First-principles data

HSE06 hybrid DFT predicts that Pb3Zn2Te5 (space group C2/m, no. 12) has a computed VBM–CBM gap of 0.00 eV.
DFT (PBEsol) predicts that WNi2 (space group Immm, no. 71) has an average DOS within approximately ±0.2 eV of the Fermi level of 0.606 states/eV per atom, a mean Fermi velocity ⟨vF⟩ of 4.129 10⁵ m/s, a G_VRH of 115.3 GPa, an E_VRH of 304.2 GPa, a νH of 0.318 and a vL (polycrystal) of 5.585 km/s.
MACE-MPA-0 (machine-learned potential) gives Ru2Ir3Ag (space group P4/mmm) a bulk modulus K of 255 GPa.
r2SCAN meta-GGA predicts that Mg4Si3GeN8 (space group P1, no. 1) (+2.4% [010] uniaxial strain) has a lattice constant a of 5.016 Å, a unit-cell parameter b of 5.455 Å, a length of lattice vector c of 6.431 Å, a density of 3.456 g/cm³, an average nearest-neighbor distance ⟨dNN⟩ of 1.834 Å and a distance from silicon to the closest atom in its first coordination shell of 1.737 Å.
r2SCAN meta-GGA predicts that Zn3V2O8 (space group P-1, no. 2) (at 15 GPa) (remark: without LO-TO splitting) has a maximum zone-center phonon frequency (no LO-TO splitting) of 910 1/cm.
EAM (force field) gives Zr2CoAl8 (space group P4/mmm, no. 123) (remark: doubtful: it relaxed to a cell whose proportions differ from the given one's by over 8%) a bulk modulus K of 60 GPa.
DFT (PBEsol) gives FePS (space group P2_1/c, no. 14) a lowest zone-center optical phonon frequency (negative if imaginary) of 197.6 1/cm.
DD-RSH-CAM gives Li2O (space group Fm-3m, no. 225) (-0.5% [001] uniaxial strain) (remark: doubtful: differences from other cells or methods may come from unequal k-meshes, smearings or other settings) a computed smallest direct gap of 9.222 eV.
r²SCAN+D3(BJ) predicts that 3R-GaSe (+1.6% [1-100] uniaxial strain) has an energy difference ΔE with respect to the unstrained lattice of 1.810 meV per atom and a tension-positive uniaxial stress of 1.523 GPa.
r2SCAN meta-GGA predicts that Mg5CdPt4Au2 (space group I4/mmm) (at 15 GPa) (remark: without LO-TO splitting) has a maximum zone-center phonon frequency (no LO-TO splitting) of 365 1/cm.
SCAN+rVV10 gives TaPd2Al (space group P4/mmm, no. 123) an atomic volume of 14.7 A^3/atom.
r²SCAN+SOC predicts that YNi2Si2 (space group I4/mmm, no. 139) (+2% biaxial strain parallel to (110)) has an atomic volume of 15.1 A^3/atom. As measured, unstrained YNi2Si2 (I4/mmm) has a volume of 14.97 Å³/atom (diffraction).
DFT-LDA gives rock-salt MgSe (space group Fm-3m, no. 225) (+3.6% strain along [001], no Poisson relaxation) a computed VBM–CBM gap of 1.51 eV. As measured, unstrained MgSe (zincblende, F-43m) has a band gap of 4.0 eV.
PBEsol+SOC gives Sr2STe (space group R-3m) (on the lattice of Ba2STe) a computed VBM–CBM gap of 1.62 eV.
DFT-LDA gives Mg3Ir2PdIn3 (space group P-62m, no. 189) an atomic volume of 17.0 A^3/atom.
r2SCAN meta-GGA gives Nb4InB2P (space group P-6m2, no. 187) (remark: doubtful) a resistivity ρ at 300 K of 38.0 μΩ·cm.
DFT (PBEsol) predicts that Ru2CuAl6 (space group P-3m1) has a C33 of 161.0 GPa, a C44 of 38.27 GPa, a νH of 0.348, a vL (polycrystal) of 5.945 km/s, a polycrystalline shear wave velocity of 2.868 km/s and a Debye temperature from elastic constants of 379.0 K.
r2SCAN meta-GGA predicts that MgZnO2 (space group P-3m1) (-0.5% uniaxial strain along [0001]) has a lattice constant a of 3.000 Å, a length of lattice vector c of 14.61 Å, a density of 5.324 g/cm³, an average nearest-neighbor distance ⟨dNN⟩ of 2.111 Å, a distance from oxygen to the closest atom in its first coordination shell of 2.092 Å and a longest O–neighbour distance in the first coordination sphere of 2.138 Å.
DFT (PBEsol) gives BaAuSn3 (space group I4mm, no. 107) an average DOS within approximately ±0.2 eV of the Fermi level of 0.265 states/eV per atom.
r2SCAN meta-GGA predicts that Cu2HgPbSe4 (space group I-42m, no. 121) has an atomic volume of 25.5 A^3/atom.
HISS gives YNi2Ga2C (space group P4/mmm, no. 123) a C33 of 243.9 GPa, a C44 of 92.57 GPa, a νH of 0.269, a vL (polycrystal) of 6.050 km/s, a polycrystalline shear wave velocity of 3.402 km/s and a Debye temperature from elastic constants of 473.2 K.
DFT (PBEsol) predicts that Y3TiN4 (space group Cmmm, no. 65) has an average DOS within approximately ±0.2 eV of the Fermi level of 0.191 states/eV per atom, a G_VRH of 141.0 GPa, an E_VRH of 340.5 GPa, a νH of 0.207, a vL (polycrystal) of 7.989 km/s and a polycrystalline shear wave velocity of 4.854 km/s.
DFT-LDA predicts that ZnNi2In (space group Pmm2, no. 25) (fixed ZnPt2In cell) has an average DOS within approximately ±0.2 eV of the Fermi level of 0.529 states/eV per atom and a mean Fermi velocity ⟨vF⟩ of 5.411 10⁵ m/s.
MS-B86bl predicts that Sr6AuN (space group C2/m, no. 12) (remark: doubtful: it includes the strain energy of another functional's geometry) has a formation energy per atom of -0.32 eV/atom.
SevenNet-l3i5 (machine-learned potential) gives CoMo3 (space group Immm, no. 71) (+1% strain along [001], no Poisson relaxation) (remark: without LO-TO splitting) a maximum zone-center phonon frequency (no LO-TO splitting) of 216 1/cm.
r2SCAN meta-GGA predicts that Lu3Ag2Al (space group P-3m1, no. 164) (fixed Y3Ag2Al cell) has an average nearest-neighbor distance ⟨dNN⟩ of 3.104 Å and an average Lu-site bond length (14 nearest neighbors) of 3.351 Å.
GW (G0W0@PBEsol) predicts that In4Al3P6Sb (space group Cm) (+1.5% shear strain between [001] and [010]) has a computed smallest direct gap of 1.682 eV.
SCAN predicts that Ta2AlC (space group R3m, no. 160) has a formation energy per atom of -0.54 eV/atom.
HSE06 hybrid DFT predicts that Rb3BAs2 (space group C2/c, no. 15) (at 1.5 GPa) has a lowest zone-center optical phonon frequency (negative if imaginary) of 46.33 1/cm.
MACE-MPA-0 (machine-learned potential) gives Hf3VAl2C2 (space group P3m1, no. 156) a bulk modulus K of 146 GPa.
DFT (PBEsol) gives BaCdOPo (space group P6_3mc, no. 186) (remark: doubtful) an orientationally averaged electronic relative permittivity εr,∞ of 7.713 and a polarization-averaged long-wavelength refractive index of 2.777.
SevenNet-l3i5 (machine-learned potential) gives LuPd2Ga2 (space group I4/mmm, no. 139) a lowest zone-center optical phonon frequency (negative if imaginary) of 65.43 1/cm.